Crystal; Space group; measured; Method; Atomic volume [Å3/atom]
InSnBi7; R-3m; -; DFT-r2SCAN; 37.0
platinum(IV) oxide; I4/m; -; r2SCAN+rVV10; 13.3
VBrCl; P6_3mc; -; r2SCAN+rVV10; 23.1
silver nickel fluoride AgNiF3; C2/m; -; r2SCAN+U; 13.0
Li2SiO3; Cmc21; volume = 9.83 Å³/atom (298 K, diffraction); PBE0; 9.8
strontium silver antimonide SrAgSb; P6_3/mmc; volume = 27.93 Å³/atom (diffraction); DFT-HSE06; 28.7
hexagonal CoMnSi; -; CoMnSi (Pnma): volume = 12.27 Å³/atom (diffraction); DFT-PBE; 11.4
RbMgBi intermetallic; P4/nmm; -; r2SCAN+rVV10; 35.2